DFT results

We ran DFT-PBE on zinc telluride [#216] (ε_[110] = -4.5%, uniaxial) (remark: doubtful) and found that its mean electronic relative permittivity is 9.061. Measurements on unstrained ZnTe (F-43m) find an electronic permittivity of 7.3 (optical dielectric constant).
When lutetium(III) fluoride [#164] (under 8 GPa) is calculated with PBE+D3, the mean electronic relative permittivity is 2.420, the long-wavelength refractive index (mean over directions) is 1.556 and the birefringence (extraordinary less ordinary index) is 0.010. In experiments on LuF3 (Pnma) at ambient pressure, the electronic permittivity is 2.529 (along a, 295 K, polarized infrared reflectance) and the refractive index is 1.525 (at 589 nm, only one index listed).
We ran DFT-r2SCAN on rubidium auride [#221] (+0.75% (001) biaxial strain) and found that its mean electronic relative permittivity is 4.936.
We ran DFT-PBE on zinc-blende cadmium monosulfide [#216] (under 3 GPa) (remark: doubtful) and found that its mean electronic relative permittivity is 6.147 and its long-wavelength refractive index (mean over directions) is 2.479. Measurements on CdS (hawleyite, F-43m) at ambient pressure find a refractive index of 2.5 (at 589 nm). Measurements on CdS (zincblende, F-43m) at ambient pressure find an electronic permittivity of 5.27.
We ran DFT-r2SCAN on aluminum(III) oxide [#148] (uniaxial ε_[0001] = +2%, ε_⊥ = 0) and found that its mean electronic relative permittivity is 2.972, its long-wavelength refractive index (mean over directions) is 1.724 and its birefringence (extraordinary less ordinary index) is -0.032. Experimentally, unstrained Al2O3 (phase not stated) has an electronic permittivity of 3.1 (square of refractive index) and a refractive index of 1.76 (at 500 nm, bulk). Experimentally, unstrained Al2O3 (sapphire, R-3c) has a size of the birefringence of 0.008 (single crystal, at 1053 nm).
When potassium aluminium tetrafluoride [#119] is calculated with DFT-r2SCAN, the mean electronic relative permittivity is 1.770.
We ran PBE+D3(BJ) on PbHgSeTe [#186] (+0.8% (0001) biaxial strain) (remark: doubtful) and found that its mean electronic relative permittivity is 12.87 and its long-wavelength refractive index (mean over directions) is 3.588.
When K2TaNbO6 (potassium tantalum niobium oxide) [#225] is calculated with DFT-PBEsol, the mean electronic relative permittivity is 5.930, the long-wavelength refractive index (mean over directions) is 2.435 and the birefringence (extraordinary less ordinary index) is 0.000. In experiments on KTa0.5Nb0.5O3 (alloy), the refractive index is 2.275 (film, at 488 nm).
When Al3As2Sb [I-4m2] (+2% biaxial strain in the (001) plane, other dimensions held) is calculated with DFT-PBE (remark: doubtful), the mean electronic relative permittivity is 11.00 and the long-wavelength refractive index (mean over directions) is 3.317.
We ran DFT-PBEsol on CdZnS2 (cadmium zinc sulfide) [#160] (remark: doubtful) and found that its mean electronic relative permittivity is 6.302 and its long-wavelength refractive index (mean over directions) is 2.510.
We ran PBE+D3(BJ) on Ti2N2ClBr [#25] (remark: doubtful) and found that its mean electronic relative permittivity is 10.05 and its long-wavelength refractive index (mean over directions) is 3.171.
When B6Sb [#166] is calculated with DFT (LDA), the mean electronic relative permittivity is 8.434, the long-wavelength refractive index (mean over directions) is 2.904 and the birefringence (extraordinary less ordinary index) is 0.089.
When CsCl-type caesium hydride is calculated with PBE+D3(BJ), the mean electronic relative permittivity is 3.557.
When 2H-aluminium nitride is calculated with PBE+D3(BJ), the mean electronic relative permittivity is 4.522. In experiments on it, the electronic permittivity is 4.6.
We ran DFT-PBEsol on Al4PSbAs2 [#82] (remark: doubtful) and found that its mean electronic relative permittivity is 10.04 and its long-wavelength refractive index (mean over directions) is 3.169.
We ran DFT-r2SCAN on NaCl-type strontium monotelluride (-2.4% (111) biaxial strain) and found that its mean electronic relative permittivity is 5.553, its long-wavelength refractive index (mean over directions) is 2.357 and its birefringence (extraordinary less ordinary index) is 0.015. When unstrained SrTe (Fm-3m) is measured, the refractive index is 2.46 (at 535 nm).
We ran DFT-PBE on GaBP2 [P-4m2] (remark: doubtful) and found that its mean electronic relative permittivity is 10.88.
We ran PBE+D3(BJ) on Mo2Se3Te [#156] (+0.5% (0001) biaxial strain) (remark: doubtful) and found that its mean electronic relative permittivity is 15.65 and its long-wavelength refractive index (mean over directions) is 3.957.
We ran DFT-PBEsol on Ag5PS4I2 [#38] (remark: doubtful) and found that its mean electronic relative permittivity is 7.841 and its long-wavelength refractive index (mean over directions) is 2.800.
When MgZn3O4 [P3m1] (-0.5% biaxial strain in the (0001) plane) is calculated with DFT-PBE (remark: doubtful), the mean electronic relative permittivity is 4.421.
When rock-salt RbCl [Fm-3m] is calculated with PBE+D3, the mean electronic relative permittivity is 2.356, the long-wavelength refractive index (mean over directions) is 1.535 and the birefringence (extraordinary less ordinary index) is 0.000. Experiment gives it an electronic permittivity of 2.2 (square of refractive index) and a refractive index of 1.493 (β, at 589 nm).
We ran DFT (LDA) on ZnSnO3 [R3c] (remark: doubtful) and found that its mean electronic relative permittivity is 5.239 and its long-wavelength refractive index (mean over directions) is 2.289.
When trigonal trimagnesium diarsenide is calculated with DFT-PBEsol (remark: doubtful), the mean electronic relative permittivity is 11.20 and the long-wavelength refractive index (mean over directions) is 3.347.
We ran DFT-PBE on rutile magnesium difluoride (starting from orthorhombic Pnnm) and found that its mean electronic relative permittivity is 2.019, its long-wavelength refractive index (mean over directions) is 1.421 and its birefringence (extraordinary less ordinary index) is 0.014. Measurements on it find an electronic permittivity of 1.9 (rutile), a refractive index of 1.39 (at 633 nm) and a size of the birefringence of 0.012 (single crystal, green light, optically positive).